[DFT-r2SCAN] Rb3SrB2O6 (P-3m1, no. 164): dip position in the reflection spectrum = 700 nm, reflectivity at the dip wavelength = 2 %
[r²SCAN+rVV10] Mo4GaTe8 (F-43m, no. 216): d_NN(Ga–Te) = 2.61 Å, d_NN(Mo–Te) = 2.64 Å
[DFT-r2SCAN] In3TiZr4 (I4/mmm, no. 139): partial DOS of Zr 4d states at E_F per eV and Zr atom = 1.06, partial DOS of Ti 3d states at E_F per eV and Ti atom = 1.02, partial DOS of In 5s states at E_F per eV and In atom = 0.016, partial DOS of In 5p states at E_F per eV and In atom = 0.24
[DFT-r2SCAN] Al3Ni4Mn (R-3m, no. 166) (remark: metallic, and in good metals electrons carry most of the heat): K/μ = 2.80, speed of sound (longitudinal) = 6.22 km s⁻¹, shear wave velocity = 3.06 km s⁻¹, average sound velocity = 3.44 km s⁻¹, T_D = 449 K, lower limit of lattice thermal conductivity = 1.3 W/m·K
[DFT-r2SCAN] RbLiBeF4 (P63): occupation n_4p per Rb atom = 5.9, Rb 4p-band center vs. VBM (occupied states) = -6.46 eV, occupation n_2p per F atom = 5.7, F 2p-band center vs. VBM (occupied states) = -1.19 eV
[DFT-r2SCAN] TcOF2 (Pnna, no. 52): O quadrupolar coupling constant C_Q (absolute value) = 4.08 MHz, highest-frequency O NQR line = 1.10 MHz, V_zz at the F nucleus = 9.66 ×10²¹ V/m², asymmetry parameter η of the F EFG tensor = 0.93
[DFT-HSE06] ZnSr2SbP (P21/m, no. 11): calculated smallest direct band-gap energy E_g,dir = 1.23 eV, calculated band gap including spin-orbit coupling = 0.96 eV, calculated minimum direct band gap with spin-orbit coupling = 1.20 eV
[DFT-r2SCAN] Ir2TaScCa (I-4m2, no. 119): bulk resistivity times mean free path along the axis where the product is largest = 24.8 ×10⁻¹⁶ Ω m²
[DFT-r2SCAN] Rb2Li2ZrS4 (C2/m): E_f = -1.65 eV per atom
[DFT-r2SCAN] FeMnCrSi (F-43m, no. 216): volume magnetization μ_0M = 0.27 T, spin polarisation at the Fermi level = 100 %
[DFT-r2SCAN] Ru2Y2CP2 (C2/m, no. 12): elastic constant C44 = 88.0 GPa, elastic constant C55 = 57.2 GPa, elastic constant C66 = 52.7 GPa, elastic constant C15 = -21.8 GPa, elastic constant C25 = 11.1 GPa, elastic constant C35 = -23.9 GPa
[r²SCAN+rVV10] NH4B5O6(OH)4·2H2O (Aea2): volume per atom = 9.2 Å^3/atom; vs measured: volume 9.50 Å³/atom (93 K, diffraction)
[DFT-r2SCAN] WTa6Ti2 (P-3m1, no. 164): occupation n_3d per Ti atom = 2.8, band center ε_3d − E_F of occupied Ti states = -1.24 eV, occupation n_5d per Ta atom = 4.1, band center ε_5d − E_F of occupied Ta states = -1.74 eV, occupation n_5d per W atom = 5.1, band center ε_5d − E_F of occupied W states = -1.93 eV
[DFT-r2SCAN] Cu3Er2RbSe5 (Cmcm, no. 63): electron effective mass m* = 0.53 m_0
[r²SCAN+U] Na2FeTeO6 (R3): occupation n_2p per O atom = 5.0, O 2p-band center vs. VBM (occupied states) = -2.76 eV
[DFT-r2SCAN] NiHfSb (P-6m2, no. 187): imaginary part of the dielectric constant due to interband transitions at 3 eV = 13, imaginary part of the dielectric constant due to interband transitions at 5 eV = 10